W2MoS9 [Cmmm], at 2 GPa by r²SCAN => unit-cell parameter a 8.986 Å, b-axis lattice constant 15.55 Å, c lattice constant 4.624 Å, theoretical density 3.865 g/cm^3, average distance from each atom to its closest neighbor 2.317 Å, shortest Mo–X distance (X in the first shell) 2.312 Å
Rb6ClBr5 [C2/m] by r²SCAN => theoretical density 3.811 g/cm^3, average distance from each atom to its closest neighbor 3.519 Å, unit-cell parameter a 11.61 Å, b-axis lattice constant 8.197 Å, c lattice constant 9.155 Å, β angle of the conventional unit cell 108.5 °
rhombohedral AsI₃ (arsenic triiodide) [R3̄, rhombohedral], P = 1 GPa by rev-vdW-DF2 => volume 35 Å3/atom; vs measured: AsI3 (R-3) at ambient pressure: volume = 40.19 Å³/atom (diffraction)
Ge4Se3Te [Pm] by rev-vdW-DF2 => electron band mass 0.23 m₀
trigonal ZrSnS₄ (zirconium tin sulfide) [P3̄m1, trigonal] by PBE+D3(BJ) => C33 37.23 GPa, C44 11.11 GPa
Bi₂S₃ (bismuth sulfide), nanosheet, under an in-plane biaxial strain of -1% by r²SCAN => average distance from each atom to its closest neighbor 2.773 Å, vertical height h between the lowest and highest atoms 6.681 Å, shortest S–X distance (X in the first shell) 2.721 Å, d_max from S to its first coordination shell 2.979 Å
TaNbO5 [Pm], +1.5% uniaxial strain along [001] by CHGNet 0.3.0+D3(BJ) (machine-learned potential) => volume 14 Å3/atom
hexagonal Pt₃Pd₃GeSi₂ [P6̄2m, hexagonal] by PET-OMat-S (machine-learned potential) => Hill-averaged shear modulus G_H 47.48 GPa, E_VRH 130.9 GPa, C11 254.8 GPa, C12 183.1 GPa, C13 141.6 GPa, C33 205.9 GPa
orthorhombic Ta₄Nb₄SiCN₄ [C222, orthorhombic], (001) in-plane biaxial strain of -4.5%, no out-of-plane cell relaxation by GGA-PBEsol => average distance from each atom to its closest neighbor 2.073 Å, shortest C–X distance (X in the first shell) 2.061 Å, d_max from C to its first coordination shell 2.126 Å
B3 beryllium telluride by GGA-PBE => bulk modulus B 57 GPa; vs measured: bulk modulus = 66.8 GPa (zinc blende (B3), powder, 300 K)
rhombohedral La₂ScAlO₆ (lanthanum scandium aluminum oxide) [R3̄, rhombohedral], (0001) in-plane biaxial strain of +1.6%, no out-of-plane cell relaxation by HSEsol => theoretical energy band gap 6.1 eV
Ca2SrSnF8 [P4mm] by SevenNet-0+D3(BJ) (machine-learned potential) => ΔE_f -3.3 eV/atom
rhombohedral Sc₂GaAlO₆ (scandium gallium aluminum oxide) [R3, rhombohedral] by GGA-PBE (remark: without LO-TO splitting) => highest phonon wavenumber at q = 0 (without LO–TO splitting) 645 cm-1
hexagonal Cd₂In₂O₅ (cadmium indium oxide) [P6₃/mmc, hexagonal] by GGA-PBEsol (remark: doubtful: the gap is so narrow that the bands may be crossed or inverted) => theoretical energy band gap 0.0 eV
rhombohedral CuNbO₃ (copper niobium oxide) [R3̄, rhombohedral] by GGA-PBE (remark: without LO-TO splitting) => highest phonon wavenumber at q = 0 (without LO–TO splitting) 669 cm-1
trigonal TiTaNb₂N₄ (titanium tantalum niobium nitride) [P3m1, trigonal], -1.5% biaxial strain parallel to (0001) by r²SCAN => theoretical energy band gap 0.0 eV
In2Ag3Sn2 [C2/m], +1.5% shear strain between [100] and [010] by PBE+SOC => theoretical energy band gap 0.0 eV
CrSbS₃ (chromium antimony trisulfide), nanosheet by HSE03 => magnetization M 0.6 μB/atom
cubic ScN (scandium nitride) [Fm3̄m, cubic], at the lattice parameters of InN by MACE-MPA-0 (machine-learned potential) => bulk modulus B 135 GPa; vs measured: ScN (Fm-3m): bulk modulus = 221 GPa (powder, synchrotron XRD in a diamond anvil cell to 53.9 GPa)
Ni6Si2Ge [P-6], at 5 GPa by DFT-LDA => volume 10 Å3/atom
hexagonal Pd₃Ni₃GeSi₂ [P6̄, hexagonal] by GGA-PBEsol => volume 13 Å3/atom
PtS₂ (platinum disulfide), nanosheet by GGA-PBEsol => CBM depth below vacuum 4.6 eV
perovskite Ti₃AlN, -1.5% axial strain in the [110] direction by GGA-PBE (remark: without LO-TO splitting) => highest phonon wavenumber at q = 0 (without LO–TO splitting) 648 cm-1
trigonal lithium niobate, initial space group Cc by GGA-PBE => relative energy vs. the R3̄c polymorph -29.83 meV/atom